DFT results

We ran PET-MAD-S 1.6 (machine-learned potential) on MgZnSeTe (R3m) and found that its shear modulus (Hill average) is 18.81 GPa, its Young's modulus (Hill average) is 49.83 GPa, its Poisson's ratio (Hill average) is 0.324, its longitudinal speed of sound in a polycrystal is 4.030 km/s, its transverse speed of sound in a polycrystal is 2.055 km/s and its elastic Debye temperature is 226.8 K. We ran r²SCAN+D3(BJ)-ATM on the CaMgLa2(110) surface (P4/mmm) (d_slab = 14.1 Å) and found that its work function is 2.85 eV. We ran DFT-HSE06 on the RhCo(110) surface (P4mm) (d_slab = 5.5 Å) (remark: doubtful: it includes the strain energy of another functional's geometry) and found that its surface energy is 1.90 J/m2. We ran r²SCAN+rVV10 on P substituting for S in Zr3SSe4Te (P3m1) (1 in 4) and found that its substitution energy is 2.09 eV. We ran r²SCAN+SOC on neutral V_In in Au5InGe (P4/mmm) (vs. pure elements, 28 atoms/cell) (remark: doubtful: it includes the strain energy of another functional's geometry) and found that its formation energy is 1.05 eV. When the 3C-SrIrO3(001) surface (d_slab = 11.0 Å) is calculated with DFT-HSE06, the ionization potential is 5.42 eV. We ran DFT-PBEsol on As_N in wurtzite boron nitride (1 of 36 replaced) and found that its substitution energy is 9.57 eV. When MgLuScB6 (P-6m2) is calculated with DFT-r2SCAN, the transverse speed of sound in a polycrystal is 5.622 km/s and the elastic Debye temperature is 843.5 K. We ran AM05 on the CoPt2Pd2(110) surface (I4/mmm) (d_slab = 3.8 Å) and found that its density of states within about 0.2 eV of the Fermi level is 1.612 states/eV per atom, its spin polarisation near the Fermi level is -35.54 % and its largest spin moment on one atom is 2.128 μB. We ran DFT-HSE06 on neutral Cu_Pd (site 5 of 5) in TaPd14Cu (P4/mmm) (vs. pure elements, 32 atoms/cell) (remark: doubtful: it includes the strain energy of another functional's geometry) and found that its formation energy is -0.14 eV. When YRhAl5 (P4/mmm) is calculated with DFT-r2SCAN, the lattice constant a is 4.272 Å and the lattice constant c is 6.888 Å. When a thin film exposing the (110) face of MgAgBi (film thickness ~12 Å) is calculated with optB88-vdW, the work function is 4.04 eV. We ran DFT-r2SCAN on Ta_Ti in HfW2TiSi4 (Pm) (1 of 4 replaced) and found that its density of states within about 0.4 eV of the Fermi level is 0.352 states/eV per atom. We ran DFT (LDA) on the (010) surface of IrAg2Zn8 (Immm) (10.1 Å film) (remark: doubtful: it includes the strain energy of another functional's geometry) and found that its surface energy is 1.80 J/m2. We ran optB88-vdW on the (111) surface of ceria (cerium dioxide) (d_slab = 12.5 Å) and found that its ionization potential is 6.44 eV. When CeO2 (Fm-3m) is measured, the ionisation energy is 7.55 eV (film, (111) face, photoelectron spectroscopy). When the (100) surface of CaNi2O5 (Pmmn) (7.2 Å film) is calculated with r²SCAN+rVV10, the electron affinity is 4.95 eV. When Ge substituting for Bi (site 2 of 2) in BiTaO4 (P-1) (1 in 4) is calculated with DFT-r2SCAN, the net spin moment of the cell is 1 μB and the largest spin moment on one atom is 0.205 μB. When Zr2Ni2GaSb (I-42d) is calculated with DFT-PBEsol, the shear modulus (Hill average) is 80.08 GPa, the Young's modulus (Hill average) is 201.6 GPa, the elastic constant C11 is 257.8 GPa, the elastic constant C12 is 81.13 GPa and the elastic constant C13 is 80.38 GPa. When As_Ge (next to 2 Ge, 4 Hf and 3 Zr) in ordered Hf0.5Zr0.5Ge (Pmc21) (1 of 16 replaced) is calculated with DFT-HSE06, the density of states within about 0.4 eV of the Fermi level is 0.260 states/eV per atom. We ran PET-OMat-S (machine-learned potential) on IrPtCo6Ni2 (Pm) and found that its volume is 12.0 Å³/atom. When SrMoWS6 (C2) is calculated with DFT-HSE06, the theoretical band gap is 1.20 eV. We ran r²SCAN+SOC on neutral Ag_Ga (4-fold site) in Sr2Au4AgGa3 (C222) (vs. pure elements, 30 atoms/cell) (remark: doubtful: it includes the strain energy of another functional's geometry) and found that its formation energy is 0.32 eV. When a neutral Zn vacancy (next to 4 Ir and 6 Zn) in CaIr4Zn8 (I4/mmm) (26-atom cell, from the pure elements) is calculated with PET-OMAD-S (machine-learned potential), the formation energy is 1.87 eV. We ran DFT-r2SCAN on Cl_S (next to 1 Ag, 2 Sc and 1 Zr) in ScAgZrS4 (Imma) (1 of 16 replaced) and found that its lattice constant a is 7.494 Å, its lattice constant b is 7.665 Å, its lattice constant c is 10.80 Å, its mean distance from the doped site to its 4 nearest neighbours is 2.761 Å and its change in volume per atom is 0.256 %.